Ga2HgPt6Mg3 [I4/mmm, #139] was studied in r2SCAN, where its density equals 14.17 g/cm³, its energy above competing phases equals 40 meV/atom, its cohesive energy equals 4.49 eV/atom and its states at Fermi level equals 0.21 per eV per atom. Al2S3 [Cc, #9] was studied in GW (G₀W₀@r2SCAN), where its theoretical band gap equals 4.80 eV. When Al2S3 (P61) is measured, the band gap is 4.1 eV. La2AlP3 [Pnma] was studied in r2SCAN, where its volume equals 23.5 Å³/atom. Within r2SCAN, Cu21Mn3Si3O32P5 [P1, #1] is found to have a largest atomic moment of 4.00 μB, a magnetisation of 0.00 T and a lead of parallel spins over the best other order of -3 meV per magnetic atom. Within r2SCAN+rVV10, the (10-10) surface of Nb3W2Si3C [P63/mcm] is found to have a surface energy of 2.63 J/m2. Within an optimally tuned hybrid (PBE-based), CuBi2CsSe4 [Cmc2_1, #36] is found to have a tuned share of exact exchange at short range of 29.7 % and a spread of the Wannier function that it's tuned on of 2.63 Å². 1T-ZrS2 [P-3m1, #164] was studied in r2SCAN+rVV10, where its elongation of the equilibrium shape equals 1, its flatness of the equilibrium shape equals 4.63, its share of the equilibrium shape on its main form of face equals 66 %, its mean surface energy of the equilibrium shape equals 0.35 J/m², its formation energy of a 5 nm particle equals -1.704 eV per atom and its sphericity of the equilibrium shape equals 0.65. Within r2SCAN, Nb13Ba4RbO22 [P4/nmm, #129] is found to have a theoretical band gap of 0.00 eV. The (110) face of NiLaSi2 [Cmcm, #63] (no spin) was studied in r2SCAN, where its work function equals 2.74 eV. Within r2SCAN, the (21-31) surface of SrPd5 [P6/mmm] is found to have a work function of 4.17 eV. Within HSE06, BiYBa2O6 [R-3, #148] is found to have a volume of 15.7 Å³/atom. As measured, BiYBa2O6 (Fm-3m) has a volume of 15.73 Å³/atom (diffraction). Within r2SCAN+rVV10, SrNdSbS4 [Pnma] (remark: 4f moments left out) is found to have a net magnetic moment of 0.00 μB/atom.